First-principles data

## rhombohedral bismuth iodide, atomically thin sheet, 2 layers
HSE06 results
E_vac − E_VBM: 7.0 eV
observed: BiI3 (R-3): ionisation energy 6 eV (film, ultraviolet photoelectron spectroscopy)

## LiPbOI(0 1 0) [C2/m, #12], 6.1 Å film
PBE results
E_vac − E_CBM: 2.8 eV

## KCu4S3 [P4/mmm, #123], neutral vacancy on the Cu sublattice, 32-atom cell
WC results
DOS within ~0.4 eV of EF: 0.534 states/eV per atom

## ordered Hg0.5Zn0.5Se(11-20) [R3m, #160], 6.3 Å film
PBE results
surface energy γ: 0.2 J/m²

## HfTiS2Se2 [P3m1], Te substituting for S (next to 3 Hf), 1 in 8
r2SCAN results
remark: doubtful: it includes the strain energy of another functional's geometry
ΔE_sub: 1.5 eV

## HfZrMoN3 [P3m1, #156], neutral vacancy on the Zr sublattice (site 1 of 2), 48-atom cell
LDA results
mean radial shift ⟨Δr⟩ of the defect's first neighbours (negative if inward): 0.046 Å
maximum host-atom displacement: 0.072 Å

## PbGeTi2O6 [I4mm, #107]
LDA results
remark: doubtful: it relaxed to a cell whose proportions differ from the given one's by over 8%
atomic volume: 12 A^3/atom

## zinc-blende GaN [F-43m]
WC results
theoretical band-gap energy: 1.8 eV
observed: band gap 3.3 eV (zincblende, 0 K, direct)

## chalcopyrite zinc silicon diarsenide(1 1 0), 4.0 Å film
HSE03 results
E_vac − E_VBM: 5.8 eV

## ZrSn2S6 [C2/m, #12], atomically thin sheet, 1 layer
rev-vdW-DF2 results
theoretical band-gap energy: 0.9 eV

## In6Al2N7As [Cm], Pb substituting for In (site 5 of 6), 1 in 12
PBE results
DOS within ~0.4 eV of EF: 0.118 states/eV per atom

## RuCuAl4 [I422]
vdW-DF-cx results
DOS within ~0.4 eV of EF: 0.483 states/eV per atom

## PdNiGeSi(0 0 1) [P21, #4], 16.7 Å film
PBEsol results
theoretical band-gap energy: 0.0 eV

## BeGeAsP [I212121, #24]
PBEsol results
me*: 0.34 m_0

## Co2NiSi6 [P-3m1, #164]
PBE results
atomic volume: 13 A^3/atom

## rock-salt yttrium monophosphide [Fm-3m, #225]
AM05 results
atomic volume: 22 A^3/atom
observed: volume 22.57 Å³/atom (diffraction)

## Fe4Co [I4/m, #87]
PBEsol results
magnetic moment: 2.4 μ_B/atom

## K2PdC2(11-20) [P-3m1, #164], 7.8 Å film
PBE results
theoretical direct band gap: 0.892 eV
observed: bulk K2PdC2 (P-3m1): smallest direct gap 2.55 eV (powder, diffuse reflectance)

## chalcopyrite BeSiAs2
r2SCAN results
atomic volume: 19 A^3/atom

## ordered Sn0.25Si0.75 [Pmn21, #31], neutral vacancy on the Si sublattice (next to 4 Si), 32-atom cell, Sn-rich
MACE-MPA-0 (machine-learned potential) results
ΔEf: 1.3 eV

## Na4IrO4(0 0 1) [I4/m, #87], 9.4 Å film
PBEsol results
average nearest-neighbour interatomic distance: 2.078 Å
vertical distance between the film's topmost and bottommost nuclei: 7.064 Å
shortest interatomic distance: 1.911 Å

## fully lithiated graphite (LiC6), neutral vacancy on the Li sublattice, under -3% of biaxial strain in the (0001) plane, 42-atom cell
PBEsol results
mean radial shift ⟨Δr⟩ of the defect's first neighbours (negative if inward): -0.014 Å
maximum host-atom displacement: 0.014 Å

## gallium(III) antimonide (GaSb)
PBE results
remark: doubtful
crystallographic density Dx: 5.300 g/cc
observed: density 5.61 g/cm³ (cubic)

## PTaC2 [P3m1, #156]
LDA results
DOS within ~0.2 eV of EF: 0.262 states/eV per atom